Computed values

PET-OMAD-S (machine-learned potential) gives rhombohedral barium cadmium oxide BaCdO$_{2}$ (R-3m) (remark: without LO-TO splitting) a top optical phonon of 397 cm-1.
DFT-HSE06 gives trigonal GaAl$_{5}$SbAs$_{5}$ (P3m1) a calculated smallest direct gap of 0.930 eV.
DFT-PBEsol gives triclinic Cu$_{2}$TlAlSe$_{2}$S$_{2}$ (P1) (remark: doubtful: the gap is so narrow that the bands may be crossed or inverted) a calculated band gap of 0.08 eV.
WC predicts that tetragonal Ta-Cu-Ga compound Ta$_{4}$CuGa (I422) has a density of states within about 0.2 eV of the Fermi level of 0.676 states/eV per atom.
HSE03+SOC predicts that tetragonal barium platinum zinc germanide BaPtZnGe$_{2}$ (I-4m2) has a density of states within about 0.2 eV of the Fermi level of 0.358 states/eV per atom.
DFT-r2SCAN gives YSc3O8 (Cm) (-1.6% biaxial strain in the (010) plane) an energy relative to the unstrained cell of 4.626 meV/atom and a mean in-plane stress, positive in tension of -4.090 GPa.
HSE06+BSE gives trigonal Ba$_{2}$H$_{3}$Br (P-3m1) a refractive index at 589 nm with excitons of 2.264.
HSE06+D3 gives 3R-MoSe2 (R3m) (-1% uniaxial strain along [11-20]) a calculated band gap of 1.47 eV. In the lab, MoSe2 (R3m) shows an optical gap of 1.54 eV (nanostructure, 1 layer, photoluminescence).
DFT-r2SCAN predicts that MoCu (P21/m) has an electron-phonon coupling constant λ of 0.341 and an electrons' mean free path at 300 K of 8.399 nm.
DFT-r2SCAN predicts that L12 Fe$_{3}$Ga (+1% equibiaxial strain in (001)) has a calculated band gap of 0.00 eV.
vdW-DF3-opt1 gives tetragonal Au$_{4}$TeSe (P4mm) a bulk modulus of 33 GPa.
N12 gives tetragonal Nb-Ir-Co compound NbIrCo$_{2}$ (P4/mmm) (-1.6% equibiaxial strain in (110)) a density of states within about 0.2 eV of the Fermi level of 0.854 states/eV per atom, a mean Fermi velocity of 3.129 10⁵ m/s, a Drude plasma energy (mean over directions) of 4.817 eV, a resistivity times mean free path, ρλ (mean over directions) of 9.127 10⁻¹⁶ Ω m², an energy relative to the unstrained cell of 11.75 meV/atom and a mean in-plane stress, positive in tension of -8.723 GPa.